Computed values

Within SevenNet-0 (machine-learned potential), hexagonal AlAuS<sub>2</sub> (P6<sub>3</sub>/mmc, No. 194) is found to have a V/N of 20.1 Å³ per atom.

Within PBE, CoNi3Si4 (Pm) (+3% uniaxial strain along [010]) is found to have a V/N of 12.1 Å³ per atom.

Within PBEsol, cubic HgMoTa<sub>2</sub> (Fm-3m, No. 225) (remark: doubtful) is found to have a density of states at the Fermi level of 0.251 states/eV per atom and a Fermi velocity averaged over the Fermi surface of 2.391 10⁵ m/s.

Within PBEsol, hexagonal W<sub>2</sub>NbCN<sub>2</sub> (P-6m2, No. 187) is found to have a V/N of 10.3 Å³ per atom.

CuAu-ordered InCuSe<sub>2</sub> ((001) in-plane biaxial strain of +1%) was studied in PET-OMat-S (machine-learned potential), where its V/N equals 25.5 Å³ per atom. Experimentally, unstrained InCuSe2 (I-42d) has a volume of 24.24 Å³/atom (diffraction).

A nanosheet of Y<sub>2</sub>Sb<sub>4</sub>Te<sub>9</sub> was studied in HSEsol, where its E<sub>vac</sub> − E<sub>CBM</sub> equals 4.07 eV.

Within PBEsol, a nanosheet of WSSe (-1% equibiaxial in-plane strain) (remark: without LO-TO splitting) is found to have a maximum zone-center phonon frequency (no LO-TO splitting) of 423 1/cm.

SnGeSi2O8 (Cmm2) was studied in PBEsol, where its V/N equals 9.2 Å³ per atom.

Within PBEsol, InGaZnO4 (R3m) (remark: without LO-TO splitting) is found to have a maximum zone-center phonon frequency (no LO-TO splitting) of 625 1/cm.

rhombohedral AgMn<sub>8</sub>O<sub>13</sub> (R-3, No. 148) was studied in PBE+U, where its V/N equals 11.5 Å³ per atom.

Rh was studied in r2SCAN, where its cell parameter a equals 3.805 angstrom, its theoretical density equals 12.41 g/cm^3, its mean NN distance equals 2.690 angstrom, its d<sub>min</sub>(Rh–first shell) equals 2.690 angstrom and its maximum first-shell bond length around rhodium equals 2.690 angstrom. In experiments on Rh (Fm-3m), a = 3.8 Å (fcc, 298 K) and the density is 12.41 g/cm³ (ccp, 293 K).

orthorhombic GeSiO<sub>4</sub> (Cmmm, No. 65) (keeping the SnSiO<sub>4</sub> lattice) was studied in WC, where its lowest optical phonon frequency at Γ (imaginary shown as negative) equals 165.5 1/cm.

Within PBE, tetragonal ZnBeSe<sub>2</sub> (I-42d, No. 122) is found to have a V/N of 20.3 Å³ per atom.

orthorhombic Pd<sub>2</sub>GeSi (Pmc2<sub>1</sub>, No. 26) (+0.75% [001]/[010] shear strain) was studied in PBEsol, where its DOS within ~0.2 eV of E<sub>F</sub> equals 0.254 states/eV per atom.

Within EAM (force field), TaMoCo3Ni3 (Pm) (-2.25% biaxial strain in the (001) plane) is found to have a V/N of 12.1 Å³ per atom.

hexagonal MoPtSi (P-62m, No. 189) (at a pressure of 3 GPa) was studied in PBEsol, where its cell parameter a equals 6.729 angstrom, its c-axis lattice parameter equals 3.288 angstrom, its theoretical density equals 12.33 g/cm^3, its mean NN distance equals 2.517 angstrom and its average nearest-neighbor distance at the 13-coordinate Pt site equals 2.836 angstrom.

Within PW91, a nanosheet of Pt<sub>2</sub>HfSSe<sub>5</sub> (remark: doubtful) is found to have an IP of 5.54 eV.

Within WC, MgZnO2 (P3m1) (+3% biaxial strain in the (0001) plane) (remark: doubtful: it relaxed to a cell whose proportions differ from the given one's by over 8%) is found to have an energy relative to the unstrained structure of -10.09 meV per atom and a half-trace of the in-plane stress tensor (compression negative) of -8.899 GPa.

Within MACE-MPA-0+D3(BJ) (machine-learned potential), ilmenite-type NiMnO<sub>3</sub> (R-3, No. 148) ((11-20) in-plane biaxial strain of -1.6%) is found to have a V/N of 9.7 Å³ per atom.

Within PET-OMat-S (machine-learned potential), AgCrHfS4 (P2/m) (+0.8% uniaxial strain along [100]) is found to have a V/N of 20.6 Å³ per atom.

Within HSE06, TiSiO4 (Cmmm) (on the lattice of SnSiO4) is found to have a calculated energy gap of 2.47 eV.

Within r2SCAN, cubic MnSe (F-43m, No. 216) (FM) is found to have a V/N of 25.9 Å³ per atom. Experiment gives MnSe (F-43m) a volume of 24.64 Å³/atom (diffraction).

Within PBEsol, Ruddlesden–Popper Mn<sub>2</sub>Ca<sub>3</sub>O<sub>7</sub> (Cmc2<sub>1</sub>, No. 36) (+1.5% strain applied along the [001] axis) is found to have a largest atomic spin magnetic moment of 2.636 Bohr magnetons, an energy relative to the unstrained structure of 1.127 meV per atom and a uniaxial stress (tension positive) of 2.414 GPa.

tetragonal WSnO<sub>5</sub> (I4mm, No. 107) (at a pressure of 15 GPa) was studied in PBEsol, where its calculated lowest direct bandgap equals 1.677 eV.

hexagonal Hg<sub>6</sub>HfMg (P-6m2, No. 187) (-2.25% strain applied along the [0001] axis) was studied in r2SCAN, where its average strain perpendicular to the loading direction equals 0.982 %.

Within PBE, Be3ZnO4 (Amm2) is found to have a lowest optical phonon frequency at Γ (imaginary shown as negative) of 109.7 1/cm and an average high-frequency dielectric constant of 3.331.

Within LDA, orthorhombic Fe<sub>2</sub>SrOS<sub>2</sub> (Pmmn, No. 59) is found to have a calculated energy gap of 0.00 eV.

tetragonal PbAu<sub>2</sub>GeSe<sub>4</sub> (I-4, No. 82) was studied in PET-OMat-S (machine-learned potential), where its ΔE<sub>f</sub> equals -0.14 eV/atom.

Within PBEsol, rhombohedral Sn<sub>5</sub>Ge<sub>6</sub>Si<sub>3</sub> (R3m, No. 160) ((0001) in-plane biaxial strain of -0.5%) is found to have a cell parameter a of 4.180 angstrom, a c-axis lattice parameter of 72.13 angstrom, a theoretical density of 5.082 g/cm^3, a mean NN distance of 2.508 angstrom, a d<sub>min</sub>(Sn–first shell) of 2.571 angstrom and a maximum first-shell bond length around tin of 2.824 angstrom.

hexagonal diamond Si ((0001) in-plane biaxial strain of +3.6%) was studied in r2SCAN, where its energy relative to the unstrained structure equals 36.62 meV per atom and its half-trace of the in-plane stress tensor (compression negative) equals 7.590 GPa.

A sheet of TaSe2 was studied in LDA, where its DOS within ~0.2 eV of E<sub>F</sub> equals 0.620 states/eV per atom.

Within PBE, tetragonal CdCu<sub>2</sub>GeSe<sub>4</sub> (I-42m, No. 121) is found to have a lowest optical phonon frequency at Γ (imaginary shown as negative) of 46.23 1/cm.